compound & space group & system & method & result & experiment \\
\hline
In$_{3}$GaP$_{4}$ & P$\bar{4}$3m & - & GLLB-SC & computed smallest direct gap 1.401 eV & In0.75Ga0.25P (P63mc): band gap 1.6 eV (nanostructure, 10 K, photoluminescence assigned to band-to-band emission) \\
InGa3N4 & P3m1 & - & PBE0@PBE & computed band gap 2.27 eV & In0.25Ga0.75N (alloy, wurtzite, P63mc): band gap 2.71 eV (film, spectroscopic ellipsometry) \\
CdZn$_{3}$Se$_{4}$ & P3m1 & - & PET-MAD-S 1.6 (machine-learned potential) & shear modulus (Hill average) 24.29 GPa; Young's modulus (Hill average) 63.73 GPa; elastic constant C11 88.97 GPa; elastic constant C12 40.84 GPa; elastic constant C13 34.51 GPa; elastic constant C33 111.5 GPa & - \\
indium bismuthide (InBi) & Immm & - & PET-OMat-S (machine-learned potential) & volume 30.6 Å³ per atom & InBi (P4/nmm): volume 29.88 Å³/atom (diffraction) \\
fluorite-type PtGa2 & Fm-3m & on the lattice of PtAl2 & PBEsol & bulk modulus 139 GPa & - \\
Fe$_{2}$Co$_{3}$Ni & P3m1 & - & PBE & lattice constant a 2.511 Å; lattice constant c 12.40 Å; density 8.515 g/cm³; mean distance to the nearest neighbour 2.497 Å; shortest distance from Ni to its first shell of neighbours 2.511 Å; longest distance from Ni to its first shell of neighbours 2.516 Å & - \\
VPtS$_{4}$ & P2/m & under 6 GPa & PBE & volume 17.0 Å³ per atom & - \\
AgGaOS & P3m1 & - & SevenNet-l3i5 (machine-learned potential) & formation energy -0.55 eV per atom & - \\